Computed values

| formula | symmetry | case | method | remark | result | experimental value |
|---|---|---|---|---|---|---|
| AuInSn2(110) surface | P4/mmm | film thickness 4.8 Å | PBEsol | - | mean distance to the nearest neighbour 2.994 Å; distance between the film's outermost nuclei 2.550 Å; shortest distance between two atoms 2.879 Å | - |
| ordered Ta0.5Nb1.5Mo(11-20) surface | P-3m1 | film thickness 4.6 Å | PBEsol | - | work function 4.53 eV | - |
| ScTaO4 | C2/m | - | rSCAN | - | mean electron mass 0.95 electron masses | - |
| WAlN2 | P3m1 | - | PBEsol | without LO-TO splitting | top optical phonon 774 cm⁻¹ | - |
| NiCu3(110) surface | Pmmm | film thickness 8.2 Å | PET-OMat-S (machine-learned potential) | - | surface energy 1.58 J/m² | - |
| ordered Ta0.5Nb0.5SeTe | P-6m2 | V_Te^{×} defect, 24 atoms per supercell | PBE+D3(BJ) | - | mean outward shift of the defect site's first shell of neighbours -0.243 Å; largest shift of a host atom 0.285 Å | - |
| YCl3 | C2/m | - | r2SCAN+D3(BJ) | doubtful | mean electron mass 1.22 electron masses | - |
| ordered Cs0.5Rb0.5O3Cl | R3m | Te_Cl defect (site 2 of 2), 1/6 substitution | PBE | - | net spin moment of the cell 1 μB; largest spin moment on one atom 0.144 μB | - |
| ScInGaN3 | P3m1 | - | PBEsol | - | energy of formation -0.67 eV per atom | - |
| ordered GaAs0.8Sb0.2 | Cm | - | PBEsol | - | lattice constant a 13.47 Å; lattice constant b 4.073 Å; lattice constant c 9.954 Å; density 5.383 g/cm³; mean distance to the nearest neighbour 2.466 Å; β of the conventional cell 119.6 ° | - |
| MgPbSSe(11-20) surface | R3m | film thickness 8.1 Å | HSE06 | - | electron affinity 3.04 eV | - |
| M'-YTaO4 | P2/c | - | r2SCAN | doubtful: it includes the strain energy of another functional's geometry | energy of formation -3.60 eV per atom | formation enthalpy = -2067 kJ/mol (M' monoclinic, powder, 298 K, oxide melt solution calorimetry with literature oxide enthalpies) |
| Al6As2PSb3 | P31m | Ga substituting for Al (next to 1 As and 3 Sb), 1 in 18 | HSE06@PBE | - | theoretical widest gap near the Fermi level 1.040 eV; theoretical gap between filled and empty levels 1.040 eV | - |
| KAgBr2(10-10) surface | P-3m1 | film thickness 3.7 Å | PBEsol | - | ionization potential 5.26 eV | - |
| WVO4 | P2_1 | - | SCAN | - | density of states within about 0.4 eV of the Fermi level 0.390 states/eV per atom | - |
| Cd3SSe2(010) surface | Imm2 | film thickness 12.7 Å | PBEsol | - | surface energy 0.33 J/m² | - |
| CoRu | R-3m | - | PBEsol | doubtful | net moment 0.44 μB per atom | - |
| ordered Zr0.5Ti0.5Se1.5S0.5 | Amm2 | - | MACE-MPA-0 (machine-learned potential) | - | energy of formation -1.12 eV per atom | - |
| γ-LiAlO2(001) surface | - | film thickness 6.3 Å | PET-OMat-S (machine-learned potential) | - | surface energy 1.55 J/m² | - |
| NaCl-type BaS(110) surface | - | film thickness 13.3 Å | WC | - | electron affinity 2.09 eV | BaS (cubic, Fm-3m): electron affinity = 0.84 eV (800 K) |
| RbC2N3 | - | (100) film, about 9 Å thick, with As for the outermost N | PBEsol | - | ionization potential 4.70 eV | - |
| LiIrGa2(110) surface | Fm-3m | film thickness 8.5 Å | r2SCAN | - | density of states within about 0.2 eV of the Fermi level 0.379 states/eV per atom | - |
| Cu3Sn(0001) surface | P6_3/mmc | film thickness 6.4 Å | r2SCAN | - | mean distance to the nearest neighbour 2.620 Å; distance between the film's outermost nuclei 4.796 Å; shortest distance between two atoms 2.573 Å | - |
| ordered NbS1.5Te0.5 | Pmn2_1 | V_Nb^{×} defect (5-fold site), 24-atom supercell, elemental reference states | r2SCAN | doubtful: it includes the strain energy of another functional's geometry | defect formation energy 4.03 eV | - |